Formula; Space group; Case; Method; Remark; Result; observed
LaTiAl2O6; P4/mmm, No. 123; -; SevenNet-0 (machine-learned potential); -; volume 10.2 A^3/atom; -
Cu4Ga2O7; P63/mmc; -; r²SCAN; -; net magnetic moment μ 0.31 μB per atom; -
low clinoenstatite magnesium metasilicate; -; +0.8% biaxial strain in the (010) plane; HSEsol; -; calculated E_g 6.55 eV; unstrained MgSiO3 (enstatite, Pbca): band gap 8.8 eV (300 K, normal-incidence specular reflectance)
ordered MnSe0.5Te0.5; P-4m2, No. 115; -; PW91; not the ground state; calculated E_g 0.00 eV; MnSe0.5Te0.5 (alloy, P63mc): band gap 2.7 eV (film, UV-visible optical transmission)